DFT results

WC-type tantalum(III) nitride, -3% biaxial strain in the (0001) plane, other dimensions held by DFT-PBEsol → lowest optical phonon frequency at Γ (imaginary shown as negative) 581.1 cm^-1
magnesium metasilicate [C2/m, No. 12], +0.75% uniaxial strain along [010] by DFT-PBE (remark: without LO-TO splitting) → maximum zone-center phonon frequency (no LO-TO splitting) 1004 cm^-1 [measured: unstrained MgSiO3 (R-3): highest zone-centre phonon = 802 cm⁻¹ (powder, 293 K, Raman spectroscopy)]
rhombohedral BiAlO3 [R3c], -2.4% uniaxial strain along [0001] by vdW-DF2 → harmonic mean of the directional hole effective masses 1.219 mₑ
LiZrPt2 [Fm-3m, No. 225] by PET-OMAD-S (machine-learned potential) → lowest optical phonon frequency at Γ (imaginary shown as negative) 93.91 cm^-1
alpha-elemental tin by PW91 → mean density of states in a window of roughly ±0.2 eV centred on E_F 0.082 states/eV per atom
AgIn2 [Fm-3m, No. 225] by DFT (LDA) → average volume per atom 22.5 Å³ per atom [measured: AgIn2 (I4/mcm): volume = 22.17 Å³/atom (diffraction)]
GaAl2B3N6 [Cm, No. 8], -1.5% uniaxial strain along [100] by DFT-PBEsol → computed band gap 4.04 eV
NaNbS2 [P63/mmc], -1.5% biaxial strain in the (0001) plane by HSE06@PBE → computed band gap 1.05 eV
Ca2TiRuO6 [Fm-3m, No. 225] by DFT-PBE → formation energy from the elements -2.41 eV per atom
rock-salt indium(II) telluride, +1% biaxial strain in the (001) plane, other dimensions held by SevenNet-0 (machine-learned potential) → strain-induced change in total energy 1.461 meV atom⁻¹, mean in-plane normal stress in the tension-positive convention 0.741 GPa
TaMo [Cmmm, No. 65] by DFT-r2SCAN → mean density of states in a window of roughly ±0.2 eV centred on E_F 0.687 states/eV per atom, average Fermi velocity 6.810 10⁵ m/s, G_Hill 74.88 GPa, Young's modulus (Voigt–Reuss–Hill average) 203.1 GPa, polycrystalline Poisson's ratio ν (Hill average) 0.356, polycrystalline longitudinal sound velocity 4.928 km s⁻¹
SnNiPF [P4/mmm, No. 123], at 12 GPa by TPSS → magnetic moment per atom 0.18 μ_B/atom
ordered Sc0.5Al0.5N [P4/mmm, No. 123] by rSCAN → G_Hill 185.4 GPa, Young's modulus (Voigt–Reuss–Hill average) 440.0 GPa, c11 507.0 GPa, c12 55.83 GPa, c13 141.3 GPa
TiTaSi4 [F222, No. 22] by DFT-PBEsol → average volume per atom 14.1 Å³ per atom
TiCrC2 [P4/mmm, No. 123] by DFT-PBE (remark: not the ground state) → lowest optical phonon frequency at Γ (imaginary shown as negative) 216.8 cm^-1
YNi2Si2 [I4/mmm] by DFT-r2SCAN → average volume per atom 14.8 Å³ per atom [measured: volume = 14.97 Å³/atom (diffraction)]